Calculated properties

Ta₂Nb₃VN₆ [P3, #143] | LDA | cell volume per atom: 10.7 A^3/atom
HfTaSe4 [C2/m] | PBE+D3(BJ) | cell volume per atom: 22.4 A^3/atom
IrPdSi₂ [Pmn2₁, #31] | SevenNet-0 (machine-learned potential) (remark: doubtful: it relaxed to a cell whose proportions differ from the given one's by over 8%) | cell volume per atom: 14.7 A^3/atom
Cs3OCl [P63/mmc] | LDA | cell volume per atom: 31.6 A^3/atom [observed: Cs3OCl (Pnma): volume = 34.30 Å³/atom (diffraction)]
ZrTi₄N₅ [I4/m, #87] | PET-OMat-S (machine-learned potential) | cell volume per atom: 10.2 A^3/atom
NbSnS₂Se₂ [Cm, #8] | rev-vdW-DF2 | cell volume per atom: 23.9 A^3/atom
fcc Cu | MEAM (force field) | cell volume per atom: 11.8 A^3/atom [observed: volume = 11.81 Å³/atom (diffraction)]
Zr2Br3Cl5 [P1] | LDA | cell volume per atom: 27.0 A^3/atom